DFT results

(110)-oriented HfO4Ti surface (Pmc2_1), 10.7 Å thin film by HSE03 => calculated smallest direct gap 4.431 eV
(11-20)-oriented Al5As3P2 surface (R3m), 4.0 Å thin film by HSE06 hybrid DFT => calculated smallest direct gap 2.919 eV
α-GeSe by optB88-vdW => calculated smallest direct gap 0.937 eV [observed: smallest direct gap 1.15 eV (single crystal, room-temperature absorption)]
InN3Sc2, (001) film, parent-cubic {110} orientation, thickness of about 10 Å, with replacement of the outermost scandium by yttrium by PW91 => calculated smallest direct gap 0.490 eV
GaInO4Zn (R3m) by r2SCAN meta-GGA => calculated smallest direct gap 1.767 eV [observed: GaInO4Zn (R-3m): band gap 3.5 eV (single crystal)]
(110)-oriented rutile O2Ti surface (P4_2/mnm), 13.0 Å thin film by DFT-LDA => calculated smallest direct gap 1.996 eV [observed: bulk O2Ti (rutile, P42/mnm): smallest direct gap 3.2 eV]
Cu2S2Se2W (Cmm2) by HSE06 hybrid DFT => calculated smallest direct gap 2.334 eV
(100)-oriented GeO4Si surface (Cmmm), 15.3 Å thin film by HSEsol => calculated smallest direct gap 4.333 eV
MoSSe (P-3m1), sheet, 3 layers by PBE0@PBE => calculated smallest direct gap 2.760 eV
SiC (C2/m), (100) surface, 10.0 Å film by DFT-LDA => calculated smallest direct gap 1.202 eV [observed: bulk SiC (3C, F-43m): smallest direct gap 6.0 eV (298 K)]
GeSb2SeTe3 (R3m), sheet, layer count 2 by DFT (PBE) (remark: doubtful: the gap is so narrow that the bands may be crossed or inverted) => calculated smallest direct gap 0.106 eV
Ag3PS4 (Pmn21), (100) surface, 11.3 Å film by PBE0@PBE => calculated smallest direct gap 3.638 eV [observed: bulk Ag3PS4 (Pmn21): optical gap 2.43 eV (at room temperature, by diffuse reflectance)]
AlGa2B3N6 (Cm) by HSE03 => calculated smallest direct gap 4.844 eV
(11-20)-oriented CuPt-ordered AsIn2P surface, 8.5 Å thin film by PBE+D3 => calculated smallest direct gap 1.098 eV
(0001)-oriented BiLi3 surface (P6_3/mmc), 17.0 Å thin film by HSE06+D3(BJ) => calculated smallest direct gap 1.391 eV
(11-20)-oriented MgS4Zn3 surface (P3m1), 3.8 Å thin film by HSE06@PBE => calculated smallest direct gap 4.359 eV [observed: Zn0.75Mg0.25S (alloy, P63mc): band gap 3.95 eV (film, 300 K, optical transmission)]